cesium aluminate [Cmce, orthorhombic]; r2SCAN+U; average volume per atom: 18.6 Å3/atom; vs experiment: CsAlO2 (Fd-3m): volume = 16.60 Å³/atom (diffraction)
gallium oxide [Immm, orthorhombic]; r2SCAN+U; average volume per atom: 10.2 Å3/atom; vs experiment: Ga2O3 (C2/m): volume = 10.44 Å³/atom (273 K, diffraction)
RaSrGe [Pnma]; r²SCAN; average volume per atom: 38.3 Å3/atom
Cu₂La₂O₅ [P1̄, triclinic]; r2SCAN+U; average volume per atom: 13.0 Å3/atom; vs experiment: Cu2La2O5 (Pbam): volume = 12.53 Å³/atom (diffraction)
4H-zinc sulfide; HSE; average volume per atom: 20.0 Å3/atom; vs experiment: volume = 19.81 Å³/atom (4-layer polytype, diffraction)
palladium sulfide [P4₂/mmc, tetragonal]; r²SCAN; average volume per atom: 18.9 Å3/atom; vs experiment: PdS (P42/m): volume = 17.08 Å³/atom (diffraction)
Cu₂KTe₄V [Ama2, orthorhombic]; r2SCAN+rVV10; average volume per atom: 28.9 Å3/atom
BaMg2Zn4 [I4/mmm]; r²SCAN; average volume per atom: 21.1 Å3/atom
Cs₄Ga₄Hg₃Te₁₂Zn [C2/c, monoclinic]; r2SCAN+rVV10; average volume per atom: 37.2 Å3/atom
F₈SSi [P1, triclinic]; r2SCAN+rVV10; average volume per atom: 13.3 Å3/atom
BiSb3As6 [R3m]; HSE06+D3; average volume per atom: 23.6 Å3/atom
Hg3MoO6 [Ia-3]; r2SCAN+U; average volume per atom: 15.7 Å3/atom
Ca2Ga2O5 [Pbcm]; HSE; average volume per atom: 12.1 Å3/atom
GeMg₄Ni [P4/nbm, tetragonal]; GGA-PBEsol; average volume per atom: 18.8 Å3/atom
cadmium silicon arsenide [Pna2₁, orthorhombic]; HSEsol; average volume per atom: 23.4 Å3/atom
In3TaS2 [R3m]; r2SCAN+rVV10; average volume per atom: 22.2 Å3/atom
LuAlGeO5 [Pbam]; r²SCAN; average volume per atom: 10.3 Å3/atom
rhenium triiodide [R3̄m, rhombohedral]; r²SCAN; average volume per atom: 40.0 Å3/atom; vs experiment: ReI3 (P21/m): volume = 35.92 Å³/atom (diffraction)
SiO2 [Fdd2]; r²SCAN; average volume per atom: 11.7 Å3/atom; vs experiment: SiO2 (P3221): volume = 12.54 Å³/atom (diffraction)
Ba₃LaO₁₂Sn₄ [Im3̄m, cubic]; r²SCAN; average volume per atom: 14.4 Å3/atom
rhodium vanadate [Imma, orthorhombic]; r2SCAN+U; average volume per atom: 10.4 Å3/atom
PtVO4 [C2/m]; r2SCAN+U; average volume per atom: 12.6 Å3/atom
CaCuO₂ [P4/mmm, tetragonal]; r2SCAN+U+rVV10; average volume per atom: 11.5 Å3/atom
wurtzite boron phosphide [P6₃mc, hexagonal]; r²SCAN; average volume per atom: 11.7 Å3/atom; vs experiment: BP (F-43m): volume = 11.68 Å³/atom (diffraction)